Simulation summary

## Li6AlSi2 [P-6m2]
DFT (r2SCAN) results
volume: 14.9 Å3/atom

## Ac4AsSe3 [Pm-3m]
DFT-PBEsol results
formation energy per atom: -1.83 eV atom⁻¹

## La3Tl5 [Cmcm]
r2SCAN+rVV10 results
charge-current spin polarization Pj (majority spin positive): 0.0 %
root mean square Fermi velocity: 3.28 10⁵ m/s
ωp,min over all directions: 2.25 eV
bulk resistivity times mean free path, ρ0λ: 32.3 10⁻¹⁶ Ω m²
resistivity–mean free path product along the most favorable axis: 30.5 10⁻¹⁶ Ω m²
(ρλ)_max (worst axis): 35.8 10⁻¹⁶ Ω m²

## LiIrO3 [R3c]
DFT-PBEsol results
formation energy per atom: -1.22 eV atom⁻¹

## K2SiP2 [Ibam]
DFT (r2SCAN) results
magnetic moment per atom: 0.00 μB/atom

## LiGaH4 [I4_1/amd]
r2SCAN+rVV10 results
formation energy per atom: -0.14 eV atom⁻¹

## IrSn [P-62m]
DFT (r2SCAN) results
formation energy per atom: -0.24 eV atom⁻¹

## Ba2SrCl6 [I4/mmm]
r2SCAN+rVV10 results
remark: without LO-TO splitting
ω_max(Γ): 212 cm⁻¹

## Hg4Cl3 [C2/m]
r2SCAN+rVV10 results
calculated Eg: 1.96 eV

## K2ZnSb4 [I-42d]
DFT-PBE results
density: 4.24 g cm⁻³
energy above the convex hull of competing phases: 37 meV atom⁻¹
cohesive energy Ec: 2.22 eV atom⁻¹

## BaH2 [P63/mmc]
hybrid DFT (HSE06) results
calculated Eg: 2.67 eV

## GaTi4N3 [P63/mmc]
DFT (r2SCAN) results
density: 5.64 g cm⁻³
energy above the convex hull of competing phases: -19 meV atom⁻¹
cohesive energy Ec: 6.15 eV atom⁻¹
DOS at EF: 0.17 per eV per atom

## HfCuGe [I4/mmm]
DFT (r2SCAN) results
formation energy per atom: -0.55 eV atom⁻¹

## ThIr3B [Pm-3m]
DFT (r2SCAN) results
volume: 15.8 Å3/atom

## YBrF [P4/nmm]
optB86b-vdW results
magnetic moment per atom: 0.00 μB/atom

## GaPN2 [P21]
strained cells' stresses (r2SCAN) results
longitudinal modulus M passed to AMSET: 251 GPa

## LiGaS2 [I-42d], window: 120 400
DFT-PBEsol results
Raman shift of the strongest line from 120 to 400 cm⁻¹: 279 cm⁻¹
differential Raman cross-section per unit volume of the most intense peak between 120 and 400 cm⁻¹: 621.0 10⁻⁹ per cm and steradian
differential Raman cross-section per unit volume summed over all non-LO lines between 120 and 400 cm⁻¹: 1146.8 10⁻⁹ per cm and steradian
Raman area ratio A_peak/A_total (strongest peak within 120–400 cm⁻¹ over full spectrum): 52 %
maximum zone-center phonon frequency without the nonanalytic correction: 381 cm⁻¹

## K2PdTe2 [Immm]
r2SCAN+rVV10 results
magnetic moment per atom: 0.00 μB/atom

## BaGa2Se4 [Cccm]
r2SCAN+rVV10 results
formation energy per atom: -1.27 eV atom⁻¹

## YPtI [R-3m]
hybrid DFT (HSE06) results
calculated Eg: 0.82 eV

## GeHPO3 [Pc]
DFT (r2SCAN) results
volume: 16.2 Å3/atom

## MnP [P6_3/mmc]
DFT (r2SCAN) results
volume: 14.1 Å3/atom
experiment: MnP (Pnma): volume 12.34 Å³/atom (diffraction)

## half-Heusler DyPdBi
DFT-PBEsol results
mean linear thermal expansion coefficient at 300 K (full QHA, PBEsol): 11.7 ×10⁻⁶ K⁻¹
degree of compensation of positive thermal expansion by NTE modes at T = 300 K, calculated with PBEsol: 0.0 %

## Bi2O2S [Pnnm]
hybrid DFT (HSE06) results
calculated minimum direct band gap: 2.04 eV

## Na2HgSiS4 [I-4]
r2SCAN+rVV10 results
formation energy per atom: -0.92 eV atom⁻¹

## ThCdSbN [P4/nmm]
hybrid DFT (HSE06) results
formation energy per atom: -1.07 eV atom⁻¹

## Na2Ge3P3 [C2/m]
r2SCAN+rVV10 results
static dielectric constant ε0: 12.0

## KY(CO3)F2 [R3m], start: r²SCAN
GW (G0W0 from r2SCAN) results
calculated Eg: 9.28 eV

## Li2MgSn3 [P-3m1]
DFT (r2SCAN) results
formation energy per atom: -0.22 eV atom⁻¹

## LiAgTe [F-43m]
an optimally tuned hybrid (PBE-based, with a spin-orbit correction) results
calculated difference between the minimum direct gap and the fundamental gap with the optimally tuned hybrid functional: 0.00 eV

## Nb2O3BrCl3 [Pna21]
hybrid DFT (HSE06) results
calculated minimum direct band gap: 3.21 eV

## TiNbB4 [Immm]
DFT (r2SCAN) results
magnetic moment per atom: 0.00 μB/atom